Simulation summary

1. Ba2SiGeO6 in P21: r2SCAN (remark: doubtful: this method may have relaxed the cell to another structure than the given one) static dielectric constant 10
2. cubic double perovskite Ba2ScTaO6: r2SCAN+D3(BJ)-ATM static dielectric constant 36
3. Cs1 I2 in C2/m, strained +4.5% in shear between [010] and [100]: PBEsol static dielectric constant 11
4. F1 H2 K3 in Immm: SG4 static dielectric constant 8
5. Al1 P1 in P4_2/mnm, -3% biaxial strain parallel to (100): LDA static dielectric constant 11 [experiment: unstrained Al1 P1 (zincblende, F-43m): static permittivity = 9.8 (298 K)]
6. Br1 H4 I1 Na2 O2 in Pmm2: PBEsol (remark: doubtful: two programs disagree under PBEsol) static dielectric constant 6
7. Li1 S2 Sc1 in R3m: PBEsol static dielectric constant 15
8. Cu2 O4 Sr1 in Pmna: PBEsol (remark: doubtful) static dielectric constant 10
9. Ga1 Nb1 O4 in C2/m, +1.5% biaxial strain parallel to (001): r2SCAN static dielectric constant 18
10. K1 Na2 O1 P1 S3 in Cm, under an applied pressure of 1 GPa: PBEsol static dielectric constant 8
11. Cs2N3Br in P4/mbm: PBEsol static dielectric constant 7
12. Cd1 Mg4 O5 in I-4m2, strained +6.75% in shear between [001] and [100]: PBEsol static dielectric constant 7
13. Ag1 O1 S3 V1 Zn1 in P1: PBEsol (remark: doubtful) static dielectric constant 13
14. As1 Ga7 P6 in R3m: PBEsol (remark: doubtful) static dielectric constant 13
15. In1 O6 Sc1 Zn3 in R3m: PBEsol (remark: doubtful) static dielectric constant 21
16. Al1 As2 Ga3 P2 in Pmm2, under an applied pressure of 0.5 GPa: PBEsol (remark: doubtful) static dielectric constant 13
17. Cd1 Mg1 O3 Zn1 in P1: PBEsol (remark: doubtful) static dielectric constant 9
18. Ba1 Ca1 F6 Sr1 in Imm2: r2SCAN static dielectric constant 8
19. Ag2 K1 O4 V1 in I-42m: PBEsol (remark: doubtful) static dielectric constant 16
20. Au3 Nb1 Se3 Te1 in R3m: r2SCAN static dielectric constant 9
21. H4PF in P-43m: PBEsol (remark: doubtful: two programs disagree under PBEsol) static dielectric constant 86
22. Cd1 Cl6 K1 Sb1 in P312, -3% biaxial strain parallel to (0001): PBEsol static dielectric constant 10
23. Cd1 Mg4 S2 Te3 in Cm: r2SCAN static dielectric constant 8
24. Al3 As1 In1 P3 in P3m1, same cell size and shape as GaAl3P3As: PBEsol static dielectric constant 11
25. H1 Li1 in R3m, -1.5% biaxial strain parallel to (0001): r2SCAN+D4 static dielectric constant 12 [experiment: unstrained H1 Li1 (Fm-3m): static permittivity = 12.9 (table mostly at 300 K)]
26. Cd1 Mg1 Se3 Zn1 in P6_3mc: PBEsol (remark: doubtful) static dielectric constant 9
27. Ag1 In1 Te2 in I-42m, -1% biaxial strain parallel to (110): r2SCAN static dielectric constant 12 [experiment: unstrained Ag1 In1 Te2 (I-42d): static permittivity = 8.1 (300 K, E perpendicular to [111])]
28. Bi1 Li2 Mg2 Sb1 in P4mm: PBEsol (remark: doubtful) static dielectric constant 39
29. CaZrO3 in R3c: PBEsol static dielectric constant 23 [experiment: CaZrO3 (orthorhombic perovskite, Pnma): static permittivity = 30]
30. Cs1 Na2 Nb1 O4 in I-42m: PBEsol static dielectric constant 7
31. Au1 C4 N4 Rb3 in R3c, same cell size and shape as K3AuC4N4: PBEsol static dielectric constant 6
32. MgZnGeS4 in I-4, +2.4% uniaxial strain along [110], other dimensions held: r2SCAN static dielectric constant 8